Calculated properties

We ran r²SCAN on cubic UNi₂Sn and found that its cell volume per atom is 17.1 Å³/atom. Experiment gives UNi2Sn (Fm-3m) a volume of 17.05 Å³/atom (diffraction).